DFT results

At the DFT (PBE) level, rhombohedral Ti₃VWC₅ [#160] shows a heat of formation of -0.63 eV per atom.
At the PET-MAD-S 1.6+D3(BJ) (machine-learned potential) level, Ag3Cu5O4 [Cm] (+1.6% uniaxial strain along [001]) shows a mean atomic volume of 14.1 Å³ per atom.
According to hybrid DFT (HSE06), cubic TiPtSi [#216] has a computed minimum direct band gap of 2.711 eV.
According to GFN1-xTB (tight binding), trigonal In₃P₂As [#156] has a lowest optical-branch frequency at the BZ center (negative for an imaginary mode) of 29.40 1/cm.
At the PET-OMat-S (machine-learned potential) level, hexagonal Li₄Sr [#194] shows a mean atomic volume of 27.3 Å³ per atom.
At the DFT (LDA) level, CoCu [P-3m1] (remark: doubtful: it includes the strain energy of another functional's geometry) shows a ΔE relative to the P63/mmc configuration of -92.44 meV/atom.
At the DFT (PBEsol) level, hexagonal K₃Br₂I [#187] shows a me* of 0.37 mₑ.
According to PET-MAD-S 1.6 (machine-learned potential), rhombohedral Mg₂Cd₂HgS₅ [#160] has a heat of formation of -1.04 eV per atom.
At the optB88-vdW level, GeSi9 [Cm] (remark: doubtful: it includes the strain energy of another functional's geometry) shows a heat of formation of 0.01 eV per atom.
At the LDA (VWN) level, trigonal Mo₂SeTe₃ [#156] (under uniaxial strain of -3% in the [0001] direction, other dimensions fixed) shows a computed minimum direct band gap of 0.834 eV.
At the DFT (PBE) level, hexagonal PbS (lead sulfide) [#186] shows a mean atomic volume of 32.9 Å³ per atom. Experimentally, PbS (Fm-3m) has a volume of 25.86 Å³/atom (120 K, diffraction).
At the r2SCAN+D4 level, Al4Te2SeS [P3m1] (+3% biaxial strain in the (0001) plane) shows a computed energy gap of 1.17 eV.
According to DFT (PBEsol), trigonal In₂PSb [#156] (+1% isotropic strain within the (112̄0) plane) (remark: doubtful: the k-mesh, or the interpolation on it, may be too coarse) has a D(E) averaged from about 0.2 eV below to about 0.2 eV above EF of 0.062 states/eV per atom.
At the GFN1-xTB (tight binding) level, monoclinic ZrSi₅N₈ [#6] (remark: without LO-TO splitting) shows a maximum zone-center phonon frequency (no LO-TO splitting) of 948 1/cm.
At the PET-MAD-S 1.6+D3(BJ) (machine-learned potential) level, monoclinic Na₈Ti₃SnO₁₂ [#5] (at p = 4 GPa) shows a mean atomic volume of 10.6 Å³ per atom.
According to DFT (PBEsol), spinel cadmium gallate [#227] has a density of 6.512 g/cc, an average nearest-neighbor distance ⟨dNN⟩ of 2.034 angstrom, an a-axis lattice constant of 8.637 angstrom and an average distance from the Ga site to its 6 nearest neighbors of 2.016 angstrom. Experiment gives CdGa2O4 (Fd-3m) a density of 6.62 g/cm³ (spinel, X-ray density) and a = 8.601 Å (diffraction).
At the PW91 level, orthorhombic Cs₂S₃ (dicesium trisulfide) [#36] (strained +5.4% in shear between [010] and [001]) shows a directionally averaged hole effective mass (harmonic mean) of 3.394 mₑ, an E_strained − E_unstrained of 2.177 meV/atom and a shear stress σs of 0.361 GPa.
According to GFN1-xTB (tight binding), monoclinic GeSi₅N₈ [#6] (-1.5% isotropic strain within the (001) plane) has a directionally averaged hole effective mass (harmonic mean) of 1.901 mₑ, an E_strained − E_unstrained of 5.296 meV/atom and a direction-averaged in-plane stress σip (positive for tension) of -4.952 GPa.
At the DFT (r2SCAN) level, monoclinic PdCu₅Sn₂ [#6] shows a mean atomic volume of 14.4 Å³ per atom.
At the DFT (r2SCAN) level, V2CN [P4/mmm] (-2.4% biaxial strain in the (110) plane) shows a computed energy gap of 0.00 eV.
According to MACE-MPA-0 (machine-learned potential), K3Re2OBr10 [I4/mmm] (-2% uniaxial strain along [001]) has a mean atomic volume of 33.2 Å³ per atom.
According to AM05, MgBi2TiO6 [R3] has a mean atomic volume of 12.6 Å³ per atom.
According to DFT (PBE), tetragonal Cs₂RbTaO₈ [#121] (+3% isotropic strain within the (001) plane) has a directionally averaged hole effective mass (harmonic mean) of 5.045 mₑ.
At the GFN1-xTB (tight binding) level, hexagonal MoSSe [#187] (uniaxial strain ε = +2% along [112̄0]) (remark: doubtful: it relaxed to a cell whose proportions differ from the given one's by over 8%) shows a me* of 0.81 mₑ.